{"formula": "CaPd6Ag", "sg": "P63/mmc, no. 194", "xc": "r2SCAN", "atomic volume [Å3/atom]": 16.1}
{"formula": "Nb14C6NTe7Se7", "sg": "P3, no. 143", "xc": "r²SCAN+rVV10", "atomic volume [Å3/atom]": 18.5}
{"formula": "Sc2CoGa", "sg": "P4/mmm, no. 123", "xc": "r2SCAN", "atomic volume [Å3/atom]": 17.3}
{"formula": "Na4Ca2GeSe2", "sg": "P-3m1", "xc": "r2SCAN", "atomic volume [Å3/atom]": 27.8}
{"formula": "AgCu11Cd6Ge5PoTe24", "sg": "P1, no. 1", "xc": "HSEsol", "atomic volume [Å3/atom]": 28.6}
{"formula": "LiZn2GaS4", "sg": "Pmn21, no. 31", "xc": "r²SCAN+rVV10", "atomic volume [Å3/atom]": 19.5}
{"formula": "Ca3Cd2Ga9", "sg": "Immm, no. 71", "xc": "r2SCAN", "atomic volume [Å3/atom]": 20.4}
{"formula": "InGeSiAs", "sg": "Cc", "xc": "r2SCAN", "atomic volume [Å3/atom]": 25.0}
{"formula": "TiFeCuSb", "sg": "F-43m, no. 216", "xc": "r2SCAN", "atomic volume [Å3/atom]": 14.6}
{"formula": "Ba2HfNb4O9", "sg": "P4/mmm", "xc": "r2SCAN", "atomic volume [Å3/atom]": 13.6}
{"formula": "sodium germanate", "sg": "Cmc21, no. 36", "xc": "r²SCAN+rVV10", "atomic volume [Å3/atom]": 13.6, "measured": "volume = 13.78 Å³/atom (diffraction)"}
{"formula": "Gd8Y4Al17Si3O45N3", "sg": "P1, no. 1", "xc": "r2SCAN", "atomic volume [Å3/atom]": 11.0}
{"formula": "Pd7GaAs2", "sg": "I4/mmm, no. 139", "xc": "r2SCAN", "atomic volume [Å3/atom]": 15.9}
{"formula": "AuTi4N3", "sg": "P63/mmc, no. 194", "xc": "r2SCAN", "atomic volume [Å3/atom]": 11.4}
{"formula": "Cr2Ti2O7", "sg": "P-1", "xc": "r²SCAN+U", "atomic volume [Å3/atom]": 10.3}
{"formula": "TaNbIr", "sg": "Cmmm, no. 65", "xc": "r2SCAN", "atomic volume [Å3/atom]": 16.7}